First-principles data

HSE06 hybrid DFT gives lithium niobate-type TiMgO$_3$ a calculated band gap of 5.14 eV. In the lab, TiMgO3 (R-3) shows a band gap of 3.7 eV (298 K).
HSEsol gives ZnRbP (space group P6$_3$/mmc) a calculated band gap of 1.43 eV.
DFT-LDA predicts that Ru$_2$CoSb (space group P4/mmm) (remark: not the ground state) has a calculated band gap of 0.00 eV.
HSE06 hybrid DFT predicts that GaPd$_2$Zr (space group P6$_3$/mmc) has a calculated band gap of 0.00 eV.
HSE06 hybrid DFT gives ScRbSeS (space group Pm) (1 + 1 superlattice) a calculated band gap of 2.53 eV.
r2SCAN meta-GGA predicts that CoIr$_2$MgC (space group P4/mmm) has a calculated band gap of 0.00 eV.
GW (G0W0@PBE) gives Rb2Pt3Se4 (space group Fmmm) a calculated band gap of 1.85 eV.
r2SCAN+rVV10 predicts that tetragonal MoSrO$_4$ has a calculated band gap of 4.11 eV.
r2SCAN meta-GGA predicts that PtIrW$_2$ (space group P2/m) (4 + 4 superlattice) has a calculated band gap of 0.00 eV.
r2SCAN meta-GGA gives KNaNb2O6 (space group P4/mmm) (1 + 1 superlattice) a calculated band gap of 1.99 eV.
PBEsol+DMFT gives AlCo$_2$Si$_2$ (space group P$\bar{3}$m1) a calculated band gap of 0.00 eV.
HSE06 hybrid DFT predicts that wurtzite-derived Mg$_2$PN$_3$ has a calculated band gap of 5.13 eV. Experiment gives Mg2PN3 (Cmc21) a band gap of 5.0 eV (powder, diffuse reflectance).
GFN1-xTB (tight binding) predicts that NbWSe$_2$S$_2$ (space group P3m1) (4 + 4 superlattice) has a calculated band gap of 0.00 eV.
HISS predicts that NbAsP (space group Cm) (remark: doubtful: so small a gap may close between the k-points) has a calculated band gap of 0.08 eV.
HSE06 hybrid DFT gives CoRhMo$_2$ (space group P4/mmm) a calculated band gap of 0.00 eV.
HSE06 hybrid DFT predicts that Ta2Nb2C3 (space group R3m) (4 + 4 superlattice) has a calculated band gap of 0.00 eV.
DFT (PBEsol) gives LaCaSe$_2$ (space group P4/mmm) a calculated band gap of 0.00 eV.
HISS+SOC gives Sn$_2$Ca$_6$O (space group P$\bar{3}$m1) a calculated band gap of 0.51 eV.
HSE06 hybrid DFT predicts that ZnCN$_2$ (space group R$\bar{3}$m) has a calculated band gap of 3.46 eV. In experiments on ZnCN2 (I-42d), the band gap is 4.32 eV (indirect gap).
GLLB-SC gives a 2D form of HfSSe (two layers, turned 180°, Se over S) a calculated band gap of 1.53 eV.
DFT-LDA gives NbTaAs$_4$ (space group P2/m) (1 + 1 superlattice) a calculated band gap of 0.00 eV.
PBE0-1/3 predicts that BSiGeAs (space group I2$_1$2$_1$2$_1$) (1 + 1 superlattice) has a calculated band gap of 1.69 eV.
r2SCAN+rVV10 gives PtMnSe$_2$S$_2$ (space group P2$_1$/m) (2 + 2 superlattice) a calculated band gap of 0.00 eV.
M08-SO predicts that Pb$_2$CaSe$_3$ (space group Immm) has a calculated band gap of 3.40 eV.